Q: What does GGA-PBEsol give for PbZrSe3 (space group No. 194)?
A: The formation energy per atom is -0.74 eV/atom.

Task: estimate the GGA-PBE result for CuMnSb (space group No. 119) (+2% uniaxial strain parallel to [110]).
Answer: a 4.341 Å, c lattice constant 6.026 Å, volumetric mass density 7.028 g/cm³, avg. NN distance rNN 2.642 Å, minimum first-shell distance around Sb 2.642 Å and first-shell Sb bond distance (max.) 2.642 Å

Task: estimate the r2SCAN meta-GGA result for NaNO2 (space group Imm2) (+1.6% uniaxial strain along [010]).
Answer: calculated lowest direct band-gap energy E_dir 3.029 eV
Measurements on unstrained NaNO2 (Imm2) find an optical gap of 3.14 eV (293.15 K, optical absorption edge).

Q: What does MACE-MPA-0 (machine-learned potential) give for YScGa2O6 (space group No. 14)?
A: The arithmetic mean of the Voigt and Reuss shear moduli is 59.72 GPa, the Hill Young's modulus EH is 156.6 GPa, the Hill-averaged Poisson ratio is 0.311, the longitudinal wave velocity of the polycrystalline aggregate is 6.569 km/s, the shear sound speed (polycrystalline) is 3.442 km/s and the Debye temperature derived from elastic moduli is 498.4 K.

Task: estimate the PBE+U result for Co4SiO7 (space group No. 173).
Answer: largest local magnetic moment (spin contribution) 2.670 μB

Q: What does GFN1-xTB (tight binding) give for SiGe9 (space group Imm2) (-0.5% biaxial strain in the (100) plane) (remark: doubtful: the gap is so narrow that the bands may be crossed or inverted)?
A: The calculated bandgap is 0.10 eV.

Task: estimate the SevenNet-l3i5 (machine-learned potential) result for Cs3NbO8 (space group I-42m).
Answer: arithmetic mean of the Voigt and Reuss shear moduli 7.43 GPa, Hill Young's modulus EH 19.93 GPa, elastic modulus C11 45.19 GPa, elastic modulus C12 16.74 GPa, elastic modulus C13 12.23 GPa and elastic modulus C33 25.40 GPa

Task: estimate the GGA-PBE result for a freestanding sheet of HfZr3S8.
Answer: valence band maximum below the vacuum level 6.45 eV

Task: estimate the GGA-PBE result for manganese dioxide (space group No. 102) (under 12 GPa).
Answer: directionally averaged hole effective mass (harmonic mean) 1.959 m_0 and largest local magnetic moment (spin contribution) 2.151 μB
Experimentally, MnO2 (P42/mnm) at ambient pressure has an ordered moment of 2.34 μB (for Mn).

Q: What does HSE06 hybrid DFT give for MoSSe (space group No. 187) (applied [1-100]–[0001] shear of +6.75%)?
A: The calculated bandgap is 1.06 eV.
In experiments on MoSSe (P3m1), the band gap is 1.96 eV (film, 1 layer, 13 K, scanning tunnelling spectroscopy).

Q: What does PBE0 give for Pb2HfTiO6 (space group No. 25)?
A: The calculated lowest direct band-gap energy E_dir is 4.343 eV.

Task: estimate the PBE+D3 result for beta-NaFeO2-type magnesium silicon nitride (under biaxial strain of -1% in the (010) plane).
Answer: directionally averaged hole effective mass (harmonic mean) 1.387 m_0

Q: What does SevenNet-l3i5 (machine-learned potential) give for BaSrCuO3 (space group No. 44) (remark: without LO-TO splitting)?
A: The highest optical phonon frequency at Γ is 481 1/cm.

Task: estimate the GGA-PBEsol result for CrFeB8 (space group P2/m).
Answer: a 4.583 Å, lattice parameter b 2.923 Å, c lattice constant 5.351 Å, volumetric mass density 4.502 g/cm³, avg. NN distance rNN 1.773 Å and β (conventional cell) 90.32 degrees

Q: What does SevenNet-0 (machine-learned potential) give for hafnium titanate (space group No. 113) (under biaxial strain of -1.2% in the (001) plane)?
A: The E_strain is 3.338 meV atom⁻¹ and the average in-plane stress (σxx + σyy)/2 (tensile > 0) is -3.858 GPa.

Q: What does r2SCAN meta-GGA give for WMoN2 (space group No. 194) (under biaxial strain of +1.5% in the (0001) plane)?
A: The strain perpendicular to the (0001) plane is -0.855 %.

Q: What does GGA-PBE give for Cs4HFBr2 (space group No. 65) (under biaxial strain of -3.6% in the (010) plane)?
A: The electron effective mass is 0.73 m_0.

Q: What does r2SCAN meta-GGA give for cesium peroxide (space group No. 225) (under 1 GPa)?
A: The electronic density of states near the Fermi level (within about 0.2 eV) is 2.307 states/eV per atom and the Fermi-surface average of vF is 2.241 10⁵ m/s.

Q: What does PBE+D3(BJ) give for AlB7N8 (space group No. 25)?
A: The calculated bandgap is 2.04 eV.

Task: estimate the GGA-PBE result for gamma-TiCu (space group P4/nmm).
Answer: a 3.123 Å, c lattice constant 5.926 Å, volumetric mass density 6.402 g/cm³, avg. NN distance rNN 2.606 Å, minimum first-shell distance around Cu 2.568 Å and first-shell Cu bond distance (max.) 3.161 Å
In the lab, it shows a = 3.118, c = 5.921 Å (θ-CuTi). In the lab, TiCu (amorphous) shows a density of 6.25 g/cm³.

Task: estimate the CHGNet 0.3.0 (machine-learned potential) result for CuFeOS (space group No. 156) (remark: not the ground state).
Answer: bulk modulus K 76 GPa

Task: estimate the GGA-PBE result for Zr2Cr3Fe (space group No. 38).
Answer: formation energy per atom -0.07 eV/atom

Q: What does GGA-PBE give for YAl2N3 (space group No. 156)?
A: The min. optical phonon freq. at Γ (imag. as negative) is 81.46 1/cm and the direction-averaged optical dielectric constant is 6.068.

Task: estimate the DFT-LDA result for KTiSSe (space group No. 25).
Answer: net magnetization 0.23 μB per atom